tetragonal lithium selenogallate(110) surface (I-42d) (slab thickness = 8.3 Å) was studied in GGA-PBEsol, where its calculated minimum direct energy gap equals 2.339 eV. In the lab, bulk LiGaSe2 (I-42d) shows a band gap of 3.3 eV (powder, diffuse reflectance). quartz-type germanium oxide(0001) surface (slab thickness = 17.1 Å) was studied in PBEsol+SOC, where its calculated minimum direct energy gap equals 3.515 eV. Measurements on bulk GeO2 (hexagonal, quartz type, P3121) find a band gap of 6.6 eV. cubic boron nitride(110) surface (F-43m) (slab thickness = 16.7 Å) was studied in non-SCC DFTB+LJ (tight binding), where its calculated minimum direct energy gap equals 4.825 eV. Experiment gives BN (hexagonal (layered), P63/mmc) a smallest direct gap of 6.42 eV (film, 300 K, photocurrent excitation spectroscopy). tetragonal caesium lead bromide(100) surface (I4/mcm) (slab thickness = 11.9 Å) was studied in GGA-PBE, where its calculated minimum direct energy gap equals 2.215 eV.